Calculations on MgO: MgO with 4 H added and 1 Mg removed, in charge state +2, structure 238b28 with PBEsol yield an energy relative to the starting structure of -0.81 eV.
Calculations on Si: silicon with 4 H added, structure 7be856 with PBEsol yield an energy relative to the starting structure of -0.33 eV.
Calculations on PbThF8 (I-4) with r2SCAN+rVV10 yield a ρ_calc of 6.69 g/cm³, an E_hull (compound itself excluded from the hull) of 73 meV per atom and a cohesive energy Ec of 4.88 eV/atom.
Calculations on Li7Mg2Ga7O16 (Pc, #7) with r2SCAN yield an Eb (hydrogenic donor) of 165.68 meV, an aB* of a hydrogen-like donor of 6.7 Å and a static dielectric constant for point-charge screening of 6.5.
With r2SCAN, we obtain for scandium oxysulfide (P63/mmc, #194) an E_f of -3.3 eV/atom. When it is measured, the formation enthalpy is -1828 kJ/mol (hexagonal, 298 K).
With PBE, we obtain for Ba4La2Bi3 (Fmmm) a magnetic moment per atom of 0.0 Bohr magnetons per atom.
With r2SCAN, we obtain for Mg2AlTaO6 (R3, #146) an E_f of -3.1 eV/atom.
Calculations on Bi2O2Se (I4/mmm) with r2SCAN+rVV10 yield an atomic volume of 18 Å^3/atom. Measurements on it find a volume of 18.49 Å³/atom (diffraction).